Computed values

compound & symmetry & system & lab value & theory & remark & result \\
\hline
orthorhombic copper(II) sulfide & Cmcm, #63 & - & CuS (P63/mmc): formation enthalpy = -53.1 kJ/mol (298 K) & PET-OMAD-S (machine-learned potential) & - & formation enthalpy -0.25 eV atom⁻¹ \\
AlAs₂In & R3m, #160 & neutral aluminum-site vacancy (site 1 of 2), 32-atom cell, from the pure elements & - & GGA-PBEsol & doubtful & defect formation enthalpy ΔHf 3.49 eV \\
OPTa & P2₁/c, #14 & - & - & SevenNet-0 (machine-learned potential) & without LO-TO splitting & highest Γ-point phonon frequency 589 cm-1 \\
HfSSe & C2/m, #12 & - & - & PBE+D3(BJ) & - & lattice parameter a 13.43 Å; lattice parameter b 3.656 Å; c-axis length 6.322 Å; theoretical density 6.960 g/cc; average nearest-neighbor distance ⟨dNN⟩ 2.579 Å; angle β between the conventional lattice vectors a and c 117.1 deg \\
LaSbTe & P4/nmm, #129 & (100)-oriented surface, 10.9 Å film & - & GGA-PBEsol & - & average nearest-neighbor distance ⟨dNN⟩ 3.103 Å; z_max − z_min of the slab's atomic positions 8.961 Å; shortest interatomic distance d_min 2.995 Å \\
MgCrO₄ (magnesium chromate) & Cmcm, #63 & - & MgCrO4 (phase not stated): formation enthalpy = -318.3 kcal/mol & r²SCAN & doubtful: it includes the strain energy of another functional's geometry & formation enthalpy -2.22 eV atom⁻¹ \\
CuPt-ordered In2SbAs & R3m & (11-20) surface, 9.1 Å film & InAs0.50Sb0.50 (alloy, zinc blende, F-43m): band gap = 0.11 eV (film, 5 K, magneto-infrared transmission) & HSE06+D3(BJ) & - & computed direct band gap 1.215 eV \\
AlAsInP & P3m1, #156 & (112̄0)-oriented surface, 4.1 Å film & - & r²SCAN & - & γ_surf 0.60 J m-2 \\